Simulation summary

- Ir, +1.6% strain along the [110] axis, no transverse cell relaxation: r²SCAN density of electronic states g(E) within roughly 0.2 eV on either side of the Fermi level 0.904 states/eV per atom, mean carrier speed at the Fermi energy 7.956 10⁵ m/s, intraband plasma frequency ωp (isotropic average) 10.66 eV, (ρλ)_avg over directions 3.745 10⁻¹⁶ Ω m², E_strained − E_unstrained 7.753 meV atom⁻¹, uniaxial stress (tension positive) 10.62 GPa [experiment: Ir (Fm-3m): product of resistivity and mean free path 3.8 10⁻¹⁶ Ω m² (film, 295 K, by Fuchs' model, Fuchs-Sondheimer fit of resistivity against thickness)]
- tetragonal CoTa₃W₂ (space group P4/mmm, tetragonal), lattice parameters set to Ta₃W₂Mo values: HSE density of electronic states g(E) within roughly 0.2 eV on either side of the Fermi level 0.555 states/eV per atom
- AlB2-type B₂Ta (space group P6/mmm, hexagonal), biaxially strained by -1.2% in the (101̄0) plane: r²SCAN density of electronic states g(E) within roughly 0.2 eV on either side of the Fermi level 0.323 states/eV per atom, mean carrier speed at the Fermi energy 9.069 10⁵ m/s, E_strained − E_unstrained 5.486 meV atom⁻¹, average in-plane normal stress (+ tensile, − compressive) -8.333 GPa
- rhombohedral Cu₂In (space group R3m, rhombohedral), lattice parameters set to Ag₂In values: HSE density of electronic states g(E) within roughly 0.2 eV on either side of the Fermi level 0.287 states/eV per atom
- tetragonal GeIrNiTi (space group I4̄m2, tetragonal): GGA-PBEsol density of electronic states g(E) within roughly 0.2 eV on either side of the Fermi level 0.852 states/eV per atom, mean carrier speed at the Fermi energy 2.281 10⁵ m/s
- tetragonal CuO (space group P4₂/mmc, tetragonal), -1.6% [100] uniaxial strain: rSCAN density of electronic states g(E) within roughly 0.2 eV on either side of the Fermi level 0.555 states/eV per atom, mean carrier speed at the Fermi energy 2.955 10⁵ m/s
- trigonal GaN₄Sb₃ (space group P3m1, trigonal): HSE density of electronic states g(E) within roughly 0.2 eV on either side of the Fermi level 0.256 states/eV per atom
- hexagonal GeNi (space group P6₃/mmc, hexagonal): MS2 density of electronic states g(E) within roughly 0.2 eV on either side of the Fermi level 0.462 states/eV per atom, mean carrier speed at the Fermi energy 7.136 10⁵ m/s
- tetragonal HgNi₂Sc₃ (space group P4/mmm, tetragonal): LDA (VWN) density of electronic states g(E) within roughly 0.2 eV on either side of the Fermi level 0.702 states/eV per atom
- tetragonal BeBi₄CdGe₂ (space group I4̄, tetragonal): GGA-PBEsol density of electronic states g(E) within roughly 0.2 eV on either side of the Fermi level 0.136 states/eV per atom
- SnCd4Se2Te3 (space group Cm), on the lattice of SnGe4Se2Te3: BLYP density of electronic states g(E) within roughly 0.2 eV on either side of the Fermi level 0.143 states/eV per atom
- tetragonal PdTa₄ (space group I4/mmm, tetragonal): BLYP density of electronic states g(E) within roughly 0.2 eV on either side of the Fermi level 1.048 states/eV per atom
- Hf4CoPd (space group P4/mmm): HSE density of electronic states g(E) within roughly 0.2 eV on either side of the Fermi level 0.521 states/eV per atom, spin polarization near the Fermi level -4.85 %, maximum site-projected spin moment 1.709 Bohr magnetons
- CuAl2-type In2Cu (space group I4/mcm), +4.5% shear strain between [001] and [100]: DFT-LDA density of electronic states g(E) within roughly 0.2 eV on either side of the Fermi level 0.351 states/eV per atom, E_strained − E_unstrained 2.899 meV atom⁻¹, stress in shear 1.230 GPa
- tetragonal Cu₂LiY₃ (space group P4/mmm, tetragonal): r²SCAN density of electronic states g(E) within roughly 0.2 eV on either side of the Fermi level 0.658 states/eV per atom, intraband plasma frequency ωp (isotropic average) 4.148 eV, unscreened plasma energy in the basal plane 4.432 eV, intraband plasma energy for polarisation parallel to the c axis 3.513 eV, (ρλ)_avg over directions 13.85 10⁻¹⁶ Ω m², ρλ perpendicular to the c-axis 12.37 10⁻¹⁶ Ω m²
- cubic SeTa₃ (space group Pm3̄n, cubic): HSE density of electronic states g(E) within roughly 0.2 eV on either side of the Fermi level 0.397 states/eV per atom
- A15 GaV₃, lattice parameters set to V₃Al values: GGA-PBEsol density of electronic states g(E) within roughly 0.2 eV on either side of the Fermi level 1.851 states/eV per atom
- tetragonal Ag₅MgSr (space group I4̄m2, tetragonal): optB88-vdW density of electronic states g(E) within roughly 0.2 eV on either side of the Fermi level 0.379 states/eV per atom
- tetragonal Fe₃Si₂W (space group P4/mmm, tetragonal), +1.5% strain along the [100] axis, no transverse cell relaxation: HSE density of electronic states g(E) within roughly 0.2 eV on either side of the Fermi level 0.263 states/eV per atom, E_strained − E_unstrained 3.948 meV atom⁻¹, uniaxial stress (tension positive) 7.913 GPa
- Hf2CSe (space group R-3m): HSEsol density of electronic states g(E) within roughly 0.2 eV on either side of the Fermi level 0.269 states/eV per atom, mean carrier speed at the Fermi energy 3.679 10⁵ m/s
- tetragonal MnTa₂Ti (space group P4/mmm, tetragonal): HISS+SOC density of electronic states g(E) within roughly 0.2 eV on either side of the Fermi level 0.580 states/eV per atom, mean carrier speed at the Fermi energy 4.686 10⁵ m/s
- monoclinic IrSc₅ (space group C2/m, monoclinic): GGA-PBEsol density of electronic states g(E) within roughly 0.2 eV on either side of the Fermi level 1.267 states/eV per atom, G_VRH 37.97 GPa, Young's modulus (Voigt–Reuss–Hill average) 96.24 GPa, ν_VRH 0.267, polycrystalline P-wave velocity 4.694 km s⁻¹, polycrystalline shear wave velocity 2.645 km s⁻¹
- trigonal GaZn₂ (space group P3̄m1, trigonal): WC (remark: doubtful: the k-mesh, or the interpolation on it, may be too coarse) density of electronic states g(E) within roughly 0.2 eV on either side of the Fermi level 0.263 states/eV per atom
- tetragonal Al₃GdSn (space group I4mm, tetragonal): LDA+U density of electronic states g(E) within roughly 0.2 eV on either side of the Fermi level 0.597 states/eV per atom, spin polarization near the Fermi level 16.74 %, maximum site-projected spin moment 6.966 Bohr magnetons